DFT results

At the r²SCAN level, BaAuGa in P63/mmc, #194 shows a volume per atom of 29 Å³/atom. At the r²SCAN level, Fe2Co3Ge in P-3m1, #164 shows a volume per atom of 12 Å³/atom. At the r²SCAN level, Y2S3 in Fddd shows a volume per atom of 26 Å³/atom. Experimentally, Y2S3 (P21/m) has a volume of 23.57 Å³/atom (293 K, diffraction). At the r²SCAN level, Ti2FeRu3Rh2B2 in P2/m, #10 shows a volume per atom of 12 Å³/atom.